Simulation summary

Formula & Symmetry & Case & Functional & Remark & Result & experimental value \\
\hline
germanium phosphide & - & neutral germanium monovacancy (site 3 of 3) in a sheet, supercell of 36 atoms & hybrid DFT (HSE06) & - & calculated E_LUMO − E_HOMO 0.617 eV & - \\
NaLiV2O6 & C2/c & - & DFT (PBEsol) & - & atomic volume 13.5 Å^3/atom & volume = 13.27 Å³/atom (diffraction) \\
body-centered cubic tantalum(110) surface & - & 13.9 Å thin film & BLYP & - & E_vac − E_F 4.29 eV & work function = 4.8 eV (bcc, single crystal, (110) face, thermionic emission) \\
IrLaSi3 & No. 107 & neutral iridium monovacancy, supercell of 25 atoms & r2SCAN+SOC & - & density of states N(E) averaged over approximately E_F ± 0.4 eV 0.319 states/eV per atom & - \\
AlGaBAs3(11-20) surface & No. 156 & 9.6 Å thin film & revPBE & - & ionisation energy 4.89 eV & - \\
Ga3As2Sb(11-20) surface & No. 156 & 6.2 Å thin film & DFT (PBEsol) & - & surface energy per unit area 0.63 J/m2 & - \\
CoCu3 & C2/c & (001) surface, 7.0 Å film & DFT (PBE) & - & net magnetic moment μ 0.39 μ_B/atom & - \\
RuO2 & P42/mnm & - & DFT (PBEsol) & - & density of states N(E) averaged over approximately E_F ± 0.4 eV 0.686 states/eV per atom & - \\
Ba2ZrTiO6 & P4mm & neutral H interstitial, 30-atom cell & WC & doubtful & net μ_spin per cell 0.260 Bohr magnetons; largest on-site spin moment 0.097 Bohr magnetons & - \\
ReWMo2P4As4 & P1 & - & MACE-MPA-0 (machine-learned potential) & - & bulk modulus B_0 158 GPa & - \\
CuBiSeO & No. 129 & neutral selenium monovacancy, 32-atom host supercell, chemical potentials taken from the elemental phases & SCAN & doubtful: it includes the strain energy of another functional's geometry & E_f 2.75 eV & - \\
CaMg4Hf & P-6m2 & - & MACE-MPA-0 (machine-learned potential) & - & Voigt–Reuss–Hill shear modulus 9.35 GPa; polycrystalline Young's modulus (Hill) 25.95 GPa; C11 75.78 GPa; C12 25.34 GPa; C13 25.02 GPa; C33 50.83 GPa & - \\
Zn5SSe3Te & Imm2 & neutral Zn vacancy (site 2 of 5), 30-atom cell, from the pure elements & DFT (r2SCAN) & - & E_f 2.50 eV & - \\
GdInN2 & R-3m & (11-20) surface, 5.2 Å film & DFT (PBE) & - & mean nearest-neighbor separation 2.254 Å; film thickness t from the outermost nuclear positions 3.445 Å; minimum interatomic distance 2.220 Å & - \\
β-zirconium nitride chloride & - & two-dimensional (2D) nanosheet, 1 monolayer & hybrid DFT (HSE06) & - & calculated minimum direct band gap 3.212 eV & bulk ZrNCl (R-3m): smallest direct gap = 3.4 eV (at an unstated temperature, by optical absorption) \\
MoWSi4 & No. 12 & neutral molybdenum monovacancy, supercell of 36 atoms & DFT (PBEsol) & - & average outward breathing displacement of the defect's nearest neighbours -0.044 Å; maximum change in position of a host atom 0.079 Å & - \\
Hf2ZrBa3O9 & No. 123 & niobium at the hafnium position, 1 in every 4 substituted & DFT (PBEsol) & doubtful: the moment doesn't fit the electron count, so bands are partly filled on this k-mesh & net μ_spin per cell 0.507 Bohr magnetons; largest on-site spin moment 0.157 Bohr magnetons & - \\
gadolinium oxyselenide & No. 164 & - & DFT (PBEsol) & - & largest on-site spin moment 6.776 Bohr magnetons & - \\
InSbTe3 & R3m & - & PBE+D3(BJ) & - & atomic volume 30.5 Å^3/atom & - \\
Mg3AlSi8 & R-3m & - & DFT (PBEsol) & - & bulk modulus B_0 69 GPa & - \\
cubic aluminum arsenide & - & - & DFT (PBE) & - & unit-cell edge length a 5.732 Å & a = 5.661 Å (300 K) \\
t-hafnium oxide(100) surface & - & 3.6 Å thin film & DFT (PBE) & - & electron affinity 2.25 eV & HfO2 (phase not stated): electron affinity = 2.5 eV \\
CuPt-type AlInP2 & - & neutral indium monovacancy, supercell of 28 atoms & optB88-vdW & - & net μ_spin per cell 0.989 Bohr magnetons; largest on-site spin moment 0.609 Bohr magnetons & - \\
scandium niobate(001) surface & No. 88 & 5.3 Å thin film & DFT (PBEsol) & - & ionisation energy 7.16 eV & - \\